At the PBEsol0 level, zirconium(IV) silicate (ZrSiO4) in #3 shows a calculated smallest direct gap of 7.223 eV.
According to GLLB-SC, MgZnO2 in #123 (ε_[110] = +3%, uniaxial) has a calculated smallest direct gap of 4.197 eV. When MgZnO2 (alloy, P63mc) is measured, the band gap is 4.5 eV (film).
At the HSE06@PBE level, In5P4As in #8 shows a calculated smallest direct gap of 0.996 eV.
At the PBE+D3(BJ) level, TiPtS4 in #10 shows a calculated smallest direct gap of 0.364 eV.
At the rVV10 level, Ge2SbAsTe5 in P3m1 (remark: doubtful: the gap is so narrow that the bands may be crossed or inverted) shows a calculated smallest direct gap of 0.192 eV.
According to r2SCAN, CsSnIBr2 perovskite in #123 (ε_[110] = +2%, uniaxial) has a calculated smallest direct gap of 0.535 eV. Experiment gives unstrained CsSnIBr2 (alloy, Pm-3m) a band gap of 1.65 eV (optical absorption onset).
According to HSE06@PBE, Y2AlBN4 in #6 has a calculated smallest direct gap of 1.656 eV.
At the HSE06@PBE level, SrCaZr2O6 in #123 shows a calculated smallest direct gap of 5.611 eV.
At the HSE06@PBE level, a sheet of BiSbIBr5 shows a calculated smallest direct gap of 3.299 eV.
At the PBEsol level, Pb2ZrTiO6 in P4mm (+2.4% biaxial strain in the (001) plane, other dimensions held) shows a calculated smallest direct gap of 2.058 eV.
According to PBEsol, Rb8SnGeS8 in #216 (ε_[001] = +0.5%, uniaxial) has a calculated smallest direct gap of 2.029 eV.
According to PW91, Cs2SnBrI5 in I4mm (remark: doubtful: the gap is so narrow that the bands may be crossed or inverted) has a calculated smallest direct gap of 0.093 eV. In experiments on Cs2SnBrI5 (alloy, Fm-3m), the optical gap is 1.38 eV (film, UV-vis-NIR absorption edge).